Computed values

Calculations on AgMgGaSe3 in I-42d with r²SCAN+rVV10 yield a maximum thickness-shear mode (TSM) coupling k² of 2.3 %, a maximum effective transverse piezoelectric coefficient e31,f of 0.22 C/m², a maximum energy harvesting figure of merit e31,f²/ε of 0.6 GPa and a sensor FOM (clamped thin film) of 2.8 GV/m.
Calculations on Nb3GaN4 in Pm-3m, no. 221 with r²SCAN yield a net magnetic moment μ of 0.0 μB per atom.
Calculations on La4Mg3Sn in R-3m with r²SCAN yield a net magnetic moment μ of 0.0 μB per atom.
With r²SCAN, with a whole hole, we obtain for Cu3Mo2O8(OH)2 in P-1 a σ_abs at the first O K-edge XAS peak (FCH) of 0.910 Mb, a full-core-hole first-peak position in O 1s XAS of 530.94 eV, an O K-edge energy at the first inflection point (full core hole) of 529.5 eV and a position of the oxygen K-edge absorption maximum in the full core-hole (FCH) approximation of 530.9 eV.
With r²SCAN+rVV10, we obtain for the (11-20) surface of Y2In in P63/mmc an electron work function of 3.4 eV.
Calculations on AlBiTeO6 in P-31c, no. 163 with r²SCAN+rVV10 yield a net magnetic moment μ of 0.0 μB per atom.
With r²SCAN, we obtain for FeSrO4 in I4_1/a, no. 88 a maximum local moment m_max of 1.27 Bohr magnetons, a saturation magnetization of 0.00 T and a ferromagnetic stabilization energy relative to the lowest competing magnetic order of -10 meV per magnetic atom.
With r²SCAN+U, we obtain for Mn3CrP4O16 in P-1, no. 2 an elastic shear modulus of 63 GPa and a Young's modulus of 156 GPa.
With r²SCAN, we obtain for Al2NiHf6 in P-62m, no. 189 an elastic shear modulus of 75 GPa and a Young's modulus of 187 GPa.
With HSE06, we obtain for Au3La3Sb4 in I-43d, no. 220 a computed minimum direct energy gap of 1.05 eV. In experiments on Au3La3Sb4 (I-43d), the smallest direct gap is 0.7 eV (polycrystal, optical reflectivity).
With r²SCAN, we obtain for Ni6Sc12Si in Im-3, no. 204 a mean atomic volume of 19 Å3/atom.
With r²SCAN, from the optical spectrum, we obtain for SrNb4O6 in P4/mmm a Drude plasma frequency of 3.06 eV.
With r²SCAN+rVV10, we obtain for the chalcopyrite SnMgAs2 (101) surface a specific surface energy of 0.8 J/m2.
With r²SCAN+U with the gap of HSE06, with independent particles, we obtain for CuFe2P3O12 in P-1, no. 2 (gap: HSE06, wavelength: 193, period: 100, width: 30, height: 150) a film RI at 193 nm of 1.47 and an extinction coefficient κ of the film at a wavelength of 193 nm of 0.30.
Calculations on Fe5Rb17O16 in Cm, no. 8 with Meep, on r²SCAN+U with the gap of HSE06 yield a wire-grid PER at 248 nm of 11.6 dB and a WGP transmittance at 248 nm of 64 %.
Calculations on the (11-20) surface of ScInS3 in R3m with r²SCAN+rVV10 yield a specific surface energy of 0.8 J/m2.
With r²SCAN, we obtain for the ZnNiY (10-10) surface in P-62m, no. 189 (no spin) a specific surface energy of 1.4 J/m2.
With r²SCAN+rVV10, we obtain for the CoTh5Sb3 (10-10) surface in P6_3/mcm, no. 193 a specific surface energy of 1.1 J/m2.
With r²SCAN+U, we obtain for FeMnBiSrO6 in R3, no. 146 a formation energy per atom of -2.0 eV atom⁻¹.
With Boltzmann equation in the hybrid HSE06, we obtain for V2Ca2O7 in P-1, no. 2 a relative coherence contribution to the lattice thermal conductivity at room temperature (BTE, HSE06) of 20.82 %, a highest-to-lowest directional ratio of lattice thermal conductivity κl at room temperature obtained by solving the BTE with HSE06 of 1.59, a lowest directional lattice thermal conductivity at room temperature from the Boltzmann transport equation with HSE06 of 2.15 W m⁻¹ K⁻¹, a mean relative phonon linewidth at room temperature (BTE, HSE06) of 3.26 % and an orientation-averaged phonon thermal conductivity at room temperature calculated with the HSE06 hybrid functional of 2.64 W m⁻¹ K⁻¹.
With r²SCAN+rVV10, we obtain for In3Te in Imma, no. 74 a formation energy per atom of -0.2 eV atom⁻¹.
With r²SCAN, we obtain for PtSc2Ge in Fm-3m, no. 225 a median-to-maximum ratio of the plasma frequencies along the three principal axes of 1, a solar absorptance of a flat surface of 47 %, a T_vis (daylight, 10 nm thick film) of 40 %, a −ε1/ε2 at 633 nm of 0.00, a reflectance at 633 nm of 40 % and a 633 nm reflectivity contrast between light polarizations of 0 points.
With r²SCAN, we obtain for CdMg3S4 in P-43m, no. 215 a formation energy per atom of -1.4 eV atom⁻¹.
Calculations on the V (310) surface in Im-3m, no. 229 with r²SCAN yield a specific surface energy of 2.7 J/m2. Experimentally, V (bcc, Im-3m) has a mean surface energy of 2.5 J/m².